Calculated properties

We ran PBEsol on W5Ge3 (P63/mcm) and found that its compression modulus is 253 GPa.
When zinc-blende GaBi (F-43m) is calculated with RPBE+D3, the compression modulus is 38 GPa.
Experiment gives unstrained AlP (F-43m) a smallest direct gap of 3.62 eV (experimental value from Madelung's handbook). We ran B3LYP on zinc-blende aluminium phosphide (F-43m) (uniaxially strained by -1.6% along [110]) and found that its calculated minimum vertical band gap is 4.627 eV.
We ran PBE0@PBE on HfSiC2 (P3m1) and found that its calculated band gap is 2.53 eV.
In the lab, unstrained SiC (cubic, F-43m) shows a smallest direct gap of 6.0 eV (300 K). We ran PBE0@PBE on 2H-SiC (P63mc) (+1% biaxial strain in the (0001) plane, other dimensions held) and found that its calculated minimum vertical band gap is 5.563 eV.
When GaAlNP (P3m1) (uniaxially strained by -1.2% along [11-20]) is calculated with PET-OMat-S (machine-learned potential), the total energy per atom referenced to zero strain is 1.069 meV atom⁻¹ and the tension-positive uniaxial stress is -1.738 GPa.
Experimentally, Cs2LiIrC6N6 (Fm-3m) has a volume of 19.25 Å³/atom (diffraction). We ran PBEsol on Cs2LiIrC6N6 (Fm-3m) and found that its volume per atom is 19.1 Å³ per atom.
We ran PBE on WVO4 (Cmmm) (AFM, alternating (010) planes) and found that its volume per atom is 10.8 Å³ per atom.
As measured, PbBi2Nb2O9 (I4/mmm) has a volume of 13.78 Å³/atom (diffraction). When lead bismuth niobate (PbBi2Nb2O9) (I4/mmm) is calculated with PBE+D3(BJ), the volume per atom is 13.6 Å³ per atom.
We ran PET-OMat-S (machine-learned potential) on cubic SrF2 (Fm-3m) (-2% biaxial strain in the (110) plane) and found that its minimum optical phonon frequency ω_min at the Γ point (imaginary modes negative) is 198.8 1/cm.
When a sheet of Zr2Sn2TeS3Se4 is calculated with PBE, the calculated minimum vertical band gap is 0.202 eV.
We ran r2SCAN+rVV10 on Ge3SnZr2O9 (Cmmm) (at 12 GPa) and found that its volume per atom is 12.6 Å³ per atom.
We ran PET-OMat-S (machine-learned potential) on RuAg (Cmmm) and found that its enthalpy of formation is 0.62 eV/atom.
We ran r2SCAN+D3(BJ)-ATM on CuAlTi2O6 (R3) (under biaxial strain of -2.25% in the (0001) plane) (remark: doubtful) and found that its relative permittivity ε_r (electronic contribution, averaged over directions) is 8.731 and its static refractive index n(0) averaged over directions is 2.955.
Measurements on unstrained ZnSe (F-43m) find a band gap of 2.8 eV (bulk). We ran PBE on zinc-blende ZnSe (under biaxial strain of -4.5% in the (001) plane) and found that its calculated minimum vertical band gap is 1.137 eV.
When Si8C7Ge (Pm) is calculated with PBE+D3, the density of states within about 0.4 eV of the Fermi energy is 0.076 states/eV per atom.
We ran Tersoff (force field) on GeSi2 (P-3m1) (under biaxial strain of -2% in the (0001) plane) and found that its minimum optical phonon frequency ω_min at the Γ point (imaginary modes negative) is 116.9 1/cm.
When BaYAs (I4/mmm) (under biaxial strain of +2% in the (110) plane) is calculated with AM05, the volume per atom is 28.3 Å³ per atom.
When MgSnSeTe (P-6m2) (at p = 1 GPa) is calculated with r2SCAN+rVV10, the volumetric strain is -3.290 %.
We ran GFN1-xTB (tight binding) on ordered Si0.5Sn0.5 (F-43m) and found that its Hill-averaged shear modulus G_H is 24.27 GPa, its polycrystalline Young's modulus (Hill) is 64.62 GPa, its ΔE (vs. P3m1 phase) is 48.48 meV atom⁻¹, its polycrystalline Poisson's ratio ν (Hill average) is 0.331, its empirically predicted hardness H_V is 3.665 GPa and its v_L (polycrystal) is 4.653 km/s.
When ScTaO4 (I-4m2) (+3% uniaxial strain along [100], other dimensions held) is calculated with PET-OMat-S (machine-learned potential), the total energy per atom referenced to zero strain is 12.74 meV atom⁻¹ and the tension-positive uniaxial stress is 9.719 GPa.
We ran PBE on KYS2 (R-3m) (+3% (0001) biaxial strain, out-of-plane dimension fixed) and found that its avg. NN distance r_NN is 2.930 Å, its shortest S–neighbor distance in the first coordination shell is 2.812 Å and its longest S–X distance (X = first-shell neighbor) is 2.812 Å.
We ran GFN1-xTB (tight binding) on rutile TiO2 (P42/mnm) (-2% uniaxial strain along [001]) and found that its total energy per atom referenced to zero strain is 3.161 meV atom⁻¹ and its tension-positive uniaxial stress is -5.558 GPa.
When Pd2Co3 (R-3m) (under biaxial strain of -0.8% in the (001) plane) is calculated with PBEsol, the length of lattice vector a is 2.588 Å, the unit-cell parameter c is 31.45 Å, the crystallographic density D_x is 10.64 g/cm^3, the avg. NN distance r_NN is 2.512 Å, the shortest Co–neighbor distance in the first coordination shell is 2.397 Å and the longest Co–X distance (X = first-shell neighbor) is 2.636 Å.